Simulation summary

BiNi2O4 (#227) was studied in DFT-r2SCAN (remark: the magnetic order is undecided), where its largest atomic moment equals 1.50 μB, its magnetisation equals 0.43 T, its size of the spin polarisation at Fermi level equals 21 % and its lead of parallel spins over the best other order equals 1 meV per magnetic atom.

Zr5Bi3 (#193) was studied in r2SCAN+rVV10 (remark: the magnetic order is undecided), where its largest atomic moment equals 0.25 μB, its magnetisation equals 0.08 T, its size of the spin polarisation at Fermi level equals 19 % and its lead of parallel spins over the best other order equals 4 meV per magnetic atom.

MgTi3Fe2Zn (#65) was studied in DFT-r2SCAN (remark: the magnetic order is undecided), where its largest atomic moment equals 1.74 μB, its magnetisation equals 0.00 T and its size of the spin polarisation at Fermi level equals 0.00 %.

Within DFT-r2SCAN, Tm8Ru3Pt21 (#225) (remark: 4f moments left out; the magnetic order is undecided) is found to have a largest atomic moment of 0.39 μB, a magnetisation of 0.03 T, a size of the spin polarisation at Fermi level of 2 % and a lead of parallel spins over the best other order of 0.0 meV per magnetic atom.

BeCo23O24 (P1) was studied in r2SCAN+U (remark: the magnetic order is undecided), where its largest atomic moment equals 2.47 μB, its magnetisation equals 0.06 T and its lead of parallel spins over the best other order equals -56 meV per magnetic atom.

CaY4N4 (P2/m) was studied in DFT-r2SCAN (remark: the magnetic order is undecided), where its largest atomic moment equals 0.05 μB, its magnetisation equals 0.04 T and its size of the spin polarisation at Fermi level equals 42 %.

KGdCuWO6 (#1) was studied in DFT-HSE06, where its largest atomic moment equals 6.89 μB, its magnetisation equals 0.00 T and its lead of parallel spins over the best other order equals -3 meV per magnetic atom.

CaCu3Rh4O12 (#204) was studied in DFT-r2SCAN, where its largest atomic moment equals 0.16 μB, its magnetisation equals 0.06 T, its size of the spin polarisation at Fermi level equals 98 % and its lead of parallel spins over the best other order equals 5 meV per magnetic atom.

Within r2SCAN+U, NiSnSi2O6 (#15) is found to have a largest atomic moment of 1.74 μB, a magnetisation of 0.00 T and a lead of parallel spins over the best other order of -2 meV per magnetic atom.

Within DFT-r2SCAN, Mn4CoBi2 (#140) is found to have a largest atomic moment of 3.71 μB, a magnetisation of 1.43 T, a size of the spin polarisation at Fermi level of 8 % and a lead of parallel spins over the best other order of 47 meV per magnetic atom.

Within r2SCAN+U, Mn6VSi11O30 (#1) (remark: the magnetic order is undecided) is found to have a largest atomic moment of 4.21 μB, a magnetisation of 0.02 T and a lead of parallel spins over the best other order of -3 meV per magnetic atom.

RbRu2O6 (#227) was studied in DFT-r2SCAN, where its largest atomic moment equals 1.04 μB, its magnetisation equals 0.00 T, its size of the spin polarisation at Fermi level equals 0.00 % and its lead of parallel spins over the best other order equals -52 meV per magnetic atom.

Within r2SCAN+rVV10, KSrCa3Co8GaGe7 (P4/nmm) (remark: the magnetic order is undecided) is found to have a largest atomic moment of 0.67 μB, a magnetisation of 0.00 T, a size of the spin polarisation at Fermi level of 0.00 % and a lead of parallel spins over the best other order of -3 meV per magnetic atom.

Mn2FeRh4Sn (#59) was studied in DFT-r2SCAN, where its largest atomic moment equals 4.00 μB, its magnetisation equals 1.40 T, its size of the spin polarisation at Fermi level equals 100 % and its lead of parallel spins over the best other order equals 59 meV per magnetic atom.

Within r2SCAN+U, Li12Fe16SiO32 (#215) is found to have a largest atomic moment of 4.01 μB, a magnetisation of 0.80 T and a lead of parallel spins over the best other order of -8 meV per magnetic atom.

Within DFT-r2SCAN, Ba3IrO6 (P21/c) is found to have a largest atomic moment of 1.19 μB, a magnetisation of 0.00 T and a lead of parallel spins over the best other order of -24.3 meV per magnetic atom.

Within DFT-r2SCAN, Ti5N4 (#87) (remark: the magnetic order is undecided) is found to have a largest atomic moment of 0.15 μB, a magnetisation of 0.00 T, a size of the spin polarisation at Fermi level of 0.00 % and a lead of parallel spins over the best other order of -3 meV per magnetic atom.

Ta3P4 (#44) was studied in DFT-r2SCAN, where its largest atomic moment equals 0.11 μB, its magnetisation equals 0.03 T, its size of the spin polarisation at Fermi level equals 2 % and its lead of parallel spins over the best other order equals 5 meV per magnetic atom.

Within DFT-HSE06, TlMn15S15Cl (#160) is found to have a largest atomic moment of 4.46 μB, a magnetisation of 0.10 T and a lead of parallel spins over the best other order of -59 meV per magnetic atom.

Within r2SCAN+rVV10, FeW4(N3)23NBr (#1) is found to have a largest atomic moment of 3.36 μB, a magnetisation of 0.00 T and a lead of parallel spins over the best other order of -7 meV per magnetic atom.

Within DFT-r2SCAN, Np4CN3 (#221) is found to have a largest atomic moment of 3.10 μB.

Within DFT-HSE06, Mn11ScGe11BO36 (#1) (remark: the magnetic order is undecided) is found to have a largest atomic moment of 4.23 μB, a magnetisation of 0.08 T and a lead of parallel spins over the best other order of -21 meV per magnetic atom.

Within r2SCAN+U, LiFeVO4 (Imma) is found to have a largest atomic moment of 3.44 μB, a magnetisation of 0.00 T and a lead of parallel spins over the best other order of -8 meV per magnetic atom.

Within DFT-r2SCAN, EuZr6WO16 (I-4m2) (remark: the magnetic order is undecided) is found to have a largest atomic moment of 6.27 μB, a magnetisation of 0.25 T and a lead of parallel spins over the best other order of 5 meV per magnetic atom.

La2CuO4 (#64) was studied in r2SCAN+U+rVV10, where its largest atomic moment equals 0.60 μB, its magnetisation equals 0.00 T and its lead of parallel spins over the best other order equals -185 meV per magnetic atom. Experimentally, it has an ordered moment of 0.5 μB (for Cu, approximate value).

Ba2As (R3m) was studied in r2SCAN+rVV10 (remark: the magnetic order is undecided), where its largest atomic moment equals 0.05 μB, its magnetisation equals 0.07 T and its size of the spin polarisation at Fermi level equals 35 %.

Within r2SCAN+rVV10, GdW17S36 (#187) is found to have a largest atomic moment of 6.95 μB, a magnetisation of 0.00 T, a size of the spin polarisation at Fermi level of 0.00 % and a lead of parallel spins over the best other order of -5 meV per magnetic atom.

Within DFT-r2SCAN, CoRhGe2 (#31) is found to have a largest atomic moment of 0.96 μB, a magnetisation of 0.00 T, a size of the spin polarisation at Fermi level of 0.00 % and a lead of parallel spins over the best other order of -24 meV per magnetic atom.

Rb7Pb4O12 (#2) was studied in DFT-r2SCAN (remark: the magnetic order is undecided), where its largest atomic moment equals 0.72 μB, its magnetisation equals 0.02 T and its lead of parallel spins over the best other order equals 0.0 meV per magnetic atom.

Within DFT-r2SCAN, NaCe2Y5Th2N10 (#156) (remark: the magnetic order is undecided) is found to have a largest atomic moment of 0.18 μB, a magnetisation of 0.03 T, a size of the spin polarisation at Fermi level of 9 % and a lead of parallel spins over the best other order of 0.0 meV per magnetic atom.

HfFe6Ge6 (#71) was studied in DFT-r2SCAN, where its largest atomic moment equals 2.51 μB, its magnetisation equals 0.00 T, its size of the spin polarisation at Fermi level equals 0.00 % and its lead of parallel spins over the best other order equals -11 meV per magnetic atom. In experiments on HfFe6Ge6 (P6/mmm), the ordered moment is 1.9 μB (for Fe, powder neutron diffraction at low temperature).

Within r2SCAN+U, Sr7PbCu24O32 (#47) is found to have a largest atomic moment of 0.63 μB and a magnetisation of 0.00 T.